Computed values

| compound | symmetry | method | result | expt. |
|---|---|---|---|---|
| Cs2NaTlF6 | Fm-3m | HSE06 | computed Eg (direct) 5.66 eV | - |
| SrPbTi2O6 | I4mm | HSE06 | computed Eg (direct) 3.59 eV; computed band gap including spin-orbit coupling 3.20 eV | Pb0.5Sr0.5TiO3 (alloy): optical gap = 3.55 eV (film) |
| NbMo₂O₆ (niobium molybdenum oxide) | P4₂/mnm | HSE06 | computed Eg (direct) 1.01 eV | - |
| BaRh2Ge4S6 | Pbca | HSE06 | computed Eg (direct) 2.09 eV | - |
| CaZn₂O₃ (calcium zinc oxide) | Immm | HSE06 | computed Eg (direct) 3.70 eV | - |
| CdSeO₄ | F-43m | HSE06 | computed Eg (direct) 4.39 eV | - |
| CaThI₆ (calcium thorium iodide) | P-31c | HSE06 | computed Eg (direct) 3.98 eV | - |
| KTlSe₃ (potassium thallium selenide) | P2₁/c | HSE06 | computed Eg (direct) 1.51 eV; computed band gap including spin-orbit coupling 1.47 eV | - |
| InGeTe₃ | R-3 | r2SCAN+rVV10 | computed Eg (direct) 0.98 eV | - |
| TeO3 | R-3c | HSE06 | computed Eg (direct) 2.95 eV | - |
| Sr₃Ni₂O₅ (strontium nickel oxide) | Immm | r2SCAN+U | computed Eg (direct) 0.90 eV | - |
| Na₃SbO₄ | P2/c | HSE06 | computed Eg (direct) 4.15 eV; computed band gap including spin-orbit coupling 4.16 eV | - |
| Al₆Na₈Si₆O₂₅ | P23 | HSE06 | computed Eg (direct) 2.62 eV; mass density 2.14 g cm⁻³; energy above the lowest-energy combination of other phases 52 meV/atom | - |
| ordered In₀.₇₅Al₀.₂₅N | Cm | HSE06 | computed Eg (direct) 1.41 eV | - |
| CdCu₂GeTeS₃ | Cm | HSE06 | computed Eg (direct) 1.21 eV | - |
| ZnHfN2 | P3m1 | r2SCANh | computed Eg (direct) 3.67 eV; computed band gap including spin-orbit coupling 3.28 eV; mass density 9.39 g cm⁻³; energy above the lowest-energy combination of other phases -73 meV/atom | - |
| ScWN₃ (scandium tungsten nitride) | R3c | HSE06 | computed Eg (direct) 2.51 eV; computed band gap including spin-orbit coupling 2.34 eV | - |
| CuZn2AlS4 | I-42m | HSE06 | computed Eg (direct) 3.09 eV | - |
| Ba2CdS3 | Pnma | HSE06 | computed Eg (direct) 3.16 eV | - |
| CdSiAsP | I2₁2₁2₁ | HSE06 | computed Eg (direct) 1.86 eV; computed band gap including spin-orbit coupling 1.84 eV; mass density 4.53 g cm⁻³; energy above the lowest-energy combination of other phases 7 meV/atom | - |
| Al3BC3 | P63/mmc | HSE06 | computed Eg (direct) 3.23 eV | - |
| ZnInGaO₄ (zinc indium gallium oxide) | R3m | HSE06 | computed Eg (direct) 3.01 eV | ZnInGaO4 (R-3m): band gap = 3.27 eV (powder, optical gap) |
| La2Zr2O7 | Fd-3m | r2SCANh | computed Eg (direct) 5.45 eV; mass density 6.04 g cm⁻³; energy above the lowest-energy combination of other phases -60 meV/atom | density = 6.05 g/cm³ (pyrochlore, ceramic, theoretical X-ray density, XRD lattice constant) |
| BN | P6₃/mmc | HSE06 | computed Eg (direct) 6.08 eV | BN (hexagonal layered, P63/mmc): smallest direct gap = 6.36 eV (film, 300 K, photocurrent excitation spectroscopy) |